DFT results

LaScO3 (R-3) by HSE06+BSE (remark: doubtful) => E<sub>b</sub>^exc of the direct-exciton ground state 0.603 eV, optical gap (lowest bright exciton) 5.162 eV, n(589 nm) with excitonic effects 2.161 [measured: LaScO3 (Pnma): refractive index 2.11 (film, ellipsometry at 400 nm)]
ZnTlF<sub>3</sub> (Pm-3m, no. 221) by HSE06+BSE => E<sub>b</sub>^exc of the direct-exciton ground state 0.593 eV, optical gap (lowest bright exciton) 4.580 eV, n(589 nm) with excitonic effects 1.979
orthorhombic lanthanum tantalate by HSE06+BSE (remark: doubtful) => E<sub>b</sub>^exc of the direct-exciton ground state 0.434 eV, n(589 nm) with excitonic effects 2.243
NaGeCl3 (R3c) by HSE06+BSE => E<sub>b</sub>^exc of the direct-exciton ground state 1.094 eV, optical gap (lowest bright exciton) 3.714 eV, n(589 nm) with excitonic effects 1.943
scheelite-type CaMoO4 (I41/a), +2% biaxial strain in the (001) plane by HSE06+BSE => E<sub>b</sub>^exc of the direct-exciton ground state 1.421 eV, optical gap (lowest bright exciton) 3.798 eV, n(589 nm) with excitonic effects 2.095 [measured: unstrained CaMoO4 (powellite, tetragonal, I41/a): refractive index 1.974 (at 589 nm)]
SrS2O6 (R3) by HSE06+BSE => E<sub>b</sub>^exc of the direct-exciton ground state 2.770 eV, optical gap (lowest bright exciton) 5.448 eV, n(589 nm) with excitonic effects 1.581
beta-beryllium oxide, +4.5% (110) biaxial strain by HSE06+BSE => E<sub>b</sub>^exc of the direct-exciton ground state 0.621 eV, optical gap (lowest bright exciton) 7.630 eV, n(589 nm) with excitonic effects 1.757 [measured: unstrained BeO (bromellite (wurtzite type), P63mc): refractive index 1.719 (at 589 nm); unstrained BeO (wurtzite, P63mc): exciton binding energy 175 meV]
3R-silver aluminate by HSE06+BSE => E<sub>b</sub>^exc of the direct-exciton ground state 0.409 eV, optical gap (lowest bright exciton) 3.916 eV, n(589 nm) with excitonic effects 2.477